With r2SCAN meta-GGA, we obtain for LaPtSi2 (Cmcm) a crystallographic density D_x of 8.23 g cm⁻³, an E_hull (compound itself excluded from the hull) of -23 meV per atom, a cohesion energy of 5.84 eV/atom and an electronic density of states at the Fermi level N(E_F) of 0.33 per eV per atom. With r2SCAN+rVV10, we obtain for BaTe3 (P-421m) a modulus of rigidity (G) of 20 GPa and a modulus of elasticity in tension of 49 GPa. Calculations on BiTiO4 (P-1) (temperature: 300) with DFT (PBEsol) yield a κ_L along the c axis at room temperature from the phonon BTE with PBEsol of 2.64 W/(m K). With r2SCAN meta-GGA, we obtain for the (10-14) surface of YO (R-3m) a specific surface energy of 1.06 J m⁻². Calculations on LiNiMnO4 (Imma) with HSE06 hybrid DFT yield a frequency of the highest optical mode at Γ calculated with the HSE06 hybrid functional, neglecting LO–TO splitting of 684 cm⁻¹, an IR intensity of the strongest mode (HSE06) of 2051 km/mol per formula unit, a volume-normalised total infrared band strength at the HSE06 level of 81.88 km/mol per Å³, a fraction of the total IR intensity in the strongest line (HSE06) of 38 % and a position of the strongest IR peak (HSE06) of 444 cm⁻¹. With the bands' velocities (r2SCAN, with PBEsol's spin-orbit correction), we obtain for Zr5Pb3 (P63/mcm) an unscreened free-carrier plasma energy (r2SCAN meta-GGA, any SOC correction included) of 2.39 eV. With r2SCAN meta-GGA, we obtain for ZrNb2AlC2 (P63/mmc) a crystallographic density D_x of 6.44 g cm⁻³, an E_hull (compound itself excluded from the hull) of 3 meV per atom, a cohesion energy of 6.96 eV/atom and an electronic density of states at the Fermi level N(E_F) of 0.25 per eV per atom. Calculations on TiNb3O6 (R-3) with G0W0 from r2SCAN yield an electron complexity factor (G0W0) of 2.6, a G0W0 electron effective mass along the lightest direction of 2.92 m0, a largest principal electron effective mass (G₀W₀) of 3.98 m0, an assured electron Fermi-surface complexity factor N_v*K* at the G₀W₀ level of 2.6 and an assured electron density-of-states effective mass (G0W0) of 5.30 m0. With HSE06 hybrid DFT, we obtain for Mg4ZnSe5 (Cmc21) a calculated E_g^dir of 3.38 eV. With r2SCAN+rVV10, we obtain for Fe2GeSi(103) (P4/mmm) (spin polarisation off) an electron work function of 4.82 eV. Calculations on MgTe (F-43m) with PBEsol, with HSE06's band energies yield an acoustic-phonon contribution to the hole resistivity, to the nearest 5% of 15 %, a momentum relaxation time τ_m for holes of 19 fs, a μ_h (best axis, full matrix elements) of 35 cm²/(V s), an abs(S) at n_h = 10¹⁸ cm⁻³ (same model) of 490 μV K⁻¹, a valence-band DOS mass m*_DOS based on HSE06 band energies of 1.47 m0 and a hole weighted mobility μ_w (mobility × DOS mass^(3/2)) of 62 cm²/(V s). Calculations on Ra5MoN5 (C2/m) with r2SCAN+rVV10 yield a magnetic moment per atom of 0.00 Bohr magnetons per atom. Calculations on Tc2Co (Cmcm) (gap: HSE06) with an index that was given by hand (remark: with an index that was given by hand) yield a mask-induced best-focus difference between two pitches of 8.8 nm, a thickness giving an optical density (OD) of 3 at a wavelength of 193 nm of 41 nm, a dense L/S contrast of the mask of 91.9 %, a thin-film refractive index (n) at λ = 193 nm of 1.60 and a k (film, λ = 193 nm) of 2.64. Calculations on Cs2Zn3SnP4 (Cm) with r2SCAN+rVV10 yield a volume per atom of 24.9 Å^3/atom. Calculations on NdGaTe2 (P21/m) with HSE06 hybrid DFT (remark: 4f levels left out) yield a calculated E_g^dir of 1.36 eV. Calculations on Cu2HgSiTe2Se2 (C2) with r2SCAN meta-GGA yield a modulus of rigidity (G) of 25 GPa and a modulus of elasticity in tension of 65 GPa. Calculations on rock-salt PbPo(100) with r2SCAN+rVV10 yield an ionization potential of 4.61 eV. Calculations on RbCuO2 (Cmcm) with r2SCANh yield a calculated band-gap energy of 2.45 eV. Calculations on 4H-ZnSe with r2SCAN meta-GGA yield a calculated E_g^dir of 1.88 eV. When ZnSe (zincblende, F-43m) is measured, the band gap is 2.67 eV. Calculations on ZnTaO3 (P-1) with r2SCAN meta-GGA yield a crystallographic density D_x of 7.14 g cm⁻³, an E_hull (compound itself excluded from the hull) of 122 meV per atom and a cohesion energy of 5.98 eV/atom. Calculations on HfTe5 (Cmcm) with vdW-DF3-opt2 yield a volume per atom of 33.0 Å^3/atom. As measured, it has a volume of 32.95 Å³/atom (diffraction). Calculations on LaCuTeS (P21/c) with HSE06 with spin-orbit coupling where it matters, at 300 K yield a HSE06 density-of-states hole mass m_dh of 0.39 m0 and a HSE06 electron DOS mass of 0.52 m0. Calculations on Sn3WO6 (C2/c) with r2SCAN+rVV10 yield an E_f of -1.67 eV/atom. With Boltzmann equation in r2SCAN+rVV10, we obtain for Cd2Sn2AsP3 (C2) a ratio of coherence conductivity κ_c to total lattice thermal conductivity κ_L at room temperature (BTE with the r2SCAN functional) of 0.43 %, a highest-to-lowest directional ratio of lattice thermal conductivity κ_l at room temperature obtained by solving the BTE with r2SCAN force constants of 1.14, a lattice thermal conductivity along the least conductive direction at room temperature (BTE, r2SCAN) of 11.18 W/(m K), a mean ratio of phonon line width to phonon frequency at room temperature (DFT-BTE, r2SCAN) of 0.87 % and a r2SCAN BTE lattice thermal conductivity at room temperature, averaged over x, y and z of 11.94 W/(m K). With r2SCAN meta-GGA, we obtain for CrIrO4 (I41md) an incompressibility of 253 GPa. With r2SCAN meta-GGA, we obtain for Ti2Tc3 (I4/mmm) a magnetic moment per atom of 0.00 Bohr magnetons per atom. Calculations on TiVO4 (Cmmm) with r2SCAN+U yield a lowest zone-center optical phonon frequency of -188 cm⁻¹. Calculations on W5Ge3 (I4/mcm) with r2SCAN, from the Fermi surface yield a mean free-carrier plasma frequency ω_pl of 3.53 eV. Calculations on SrAg4Cd(201) (Cmmm) with r2SCAN meta-GGA yield an electron work function of 3.48 eV. With r2SCAN meta-GGA, we obtain for Ag2InGaTe4 (I-4) a crystallographic density D_x of 5.84 g cm⁻³, an E_hull (compound itself excluded from the hull) of 2 meV per atom and a cohesion energy of 2.86 eV/atom. With r2SCAN+rVV10, we obtain for Pb2Sb2Te4S (P-3m1) (remark: without spin-orbit coupling) a calculated band-gap energy of 0.48 eV. Calculations on Ag3Pb2Cl7 (Cm) with r2SCAN+rVV10 yield a volume per atom of 23.9 Å^3/atom.